DFT results

Hf₃Sb (P6₃/mmc) | r2SCAN | DOS within ~0.2 eV of EF 1.140 states/eV per atom
Cd₂ZnS₃ (C2) | HSE06@PBE | computed E_gap 2.36 eV
InB₂Sb₃ (Imm2), (100) slab, d_slab = 3.9 Å | PBE | γ_surf 0.44 J m⁻²
TiV3Co4Si4 (Pm) | PBEsol | average volume per atom 11.9 Å3/atom
alpha-GeSe (Pnma), sheet, 2 layers | PBE | electron affinity χ 3.52 eV [measured: GeSe (Pnma): electron affinity = 4.27 eV (ionisation energy less the band gap)]
tetragonal SrTiO3 (I4/mcm), (100) surface, 11.0 Å film | rev-vdW-DF2 | electron affinity χ 3.92 eV [measured: SrTiO3 (Pm-3m): electron affinity = 3.9 eV]
PZT 60/40 (Pb₅Zr₃Ti₂O₁₅) (Cm), Ga_{Pb} (site 3 of 5), 1 of 5 replaced | r²SCANh | computed ε(lowest unoccupied) − ε(highest occupied) 1.666 eV | net spin magnetic moment per cell 1 Bohr magnetons | highest spin magnetic moment among all atomic sites 0.156 Bohr magnetons
Al₃AsSb₂ (P4̄m2), V_{Sb} (q = 0) (site 1 of 3), 24-atom supercell, referenced to the pure elements | PBE | defect formation enthalpy ΔHf 3.13 eV
BiSbI₆ (R3), nanosheet, 2-layer | HSE06@PBE | computed E_gap 2.84 eV
MnP-type PdSi (Pnma), (010) surface, 6.9 Å film | PBE (remark: doubtful: it includes the strain energy of another functional's geometry) | γ_surf 1.46 J m⁻²
B27 titanium monosilicide, (010) slab, d_slab = 7.3 Å | PBE | average nearest-neighbour interatomic distance 2.456 angstrom | film thickness (nucleus to nucleus) 5.681 angstrom | shortest nearest-neighbor distance 2.368 angstrom
beta-silicon nitride | PET-OMat-S (machine-learned potential) | average volume per atom 10.6 Å3/atom [measured: volume = 10.40 Å³/atom (295 K, diffraction)]
clausthalite (lead selenide), (110) slab, d_slab = 17.5 Å | HSE06@PBE | computed E_gap 1.12 eV [measured: bulk PbSe (Fm-3m): band gap = 0.28 eV (300 K, direct)]
Ba₂SrTi₃O₉ (Amm2), V_{O} (q = 0) (site 1 of 6), 30-atom supercell, referenced to the pure elements | r2SCAN (remark: doubtful: it includes the strain energy of another functional's geometry) | defect formation enthalpy ΔHf 5.78 eV
Ge₄STeSe₂ (Pm) | rVV10 | modulus of rigidity (Hill average) 13.23 GPa | Young's modulus (Voigt–Reuss–Hill average) 34.10 GPa | largest normal-mode wavenumber at the simulation cell's Brillouin-zone center 274.6 cm-1 | ν (Hill average) 0.289
Si₂GeSn (P4̄m2) | HSE06 | computed widest DOS gap near the Fermi level EF 0.771 eV | computed ε(lowest unoccupied) − ε(highest occupied) 0.771 eV